Simulation summary

We ran r²SCAN+rVV10 on K2SiAs2 (Ibam) and found that its net magnetic moment μ is 0.00 μ_B/atom.
We ran r2SCAN on BaSF (C2/m) and found that its cell volume per atom is 22.8 Å³ per atom. Measurements on BaSF (C2/m) find a volume of 22.68 Å³/atom (293 K, diffraction).
We ran r2SCAN on KAlTe₂ (I4/mcm) and found that its mass density is 4.07 g/cm3 and its cohesive energy is 3.21 eV atom⁻¹.
We ran derived from G0W0 from HSE06 on BaGeSe₃ (Cmce) and found that its one-shot GW bandgap correction ΔE_g on top of HSE06 is 0.62 eV.
We ran r2SCAN on Cr₃MnAl₂ (P4mm) and found that its largest atom-resolved magnetic moment is 3.32 μ_B, its μ_0M_s is 0.09 T and its absolute spin polarisation at the Fermi level is 6 %.
We ran r²SCAN+U on A-site-ordered perovskite YMn₃Al₄O₁₂ and found that its K_0 is 229 GPa.
When TaBeGa (C2/m) is calculated with derived from VASP (r²SCAN) and from the RPA on formation and cohesion (on r²SCAN's orbitals), the RPA correction to the DFT formation energy is 0.00 eV atom⁻¹.
We ran r2SCAN on monoclinic potassium tetrafluoroargentate(II) and found that its formation energy per atom is -2.30 eV atom⁻¹.
When Li₄BeF₆ (P1̄) is calculated with r2SCAN, the mass density is 2.42 g/cm3, the decomposition energy ΔE_d (compound minus competing phases) is 77 meV per atom and the cohesive energy is 4.59 eV atom⁻¹.
When CaYAlO4 (Aem2) is calculated with r2SCAN, the shear modulus G is 104 GPa and the E is 259 GPa.
When Au₂TiAl (Pmmn) is calculated with r2SCAN, the mass density is 11.82 g/cm3, the cohesive energy is 4.24 eV atom⁻¹ and the total density of states (TDOS) at E_F is 0.399 per eV per atom.
When LaCo₉Si₄ (I4/mcm) is calculated with r2SCAN, the mass density is 7.49 g/cm3, the decomposition energy ΔE_d (compound minus competing phases) is -15 meV per atom, the cohesive energy is 5.04 eV atom⁻¹ and the total density of states (TDOS) at E_F is 0.39 per eV per atom.
When NiPdF₆ (R3̄) is calculated with r²SCAN+U, the mass density is 4.94 g/cm3 and the decomposition energy ΔE_d (compound minus competing phases) is -74 meV per atom.
We ran HSE06 on silicon monotelluride (R3̄m) and found that its calculated bandgap energy is 0.00 eV. Experiment gives SiTe (amorphous) an optical gap of 1.24 eV (mobility edge to mobility edge transition, pump-probe reflectivity).
When MoBr₂Cl₂ (Immm) is calculated with r²SCAN+D4, the cell volume per atom is 26.0 Å³ per atom.
We ran r2SCAN on the (100) surface of Sr₃AlO₄F (I4/mcm) and found that its surface energy per unit area is 1.14 J/m^2.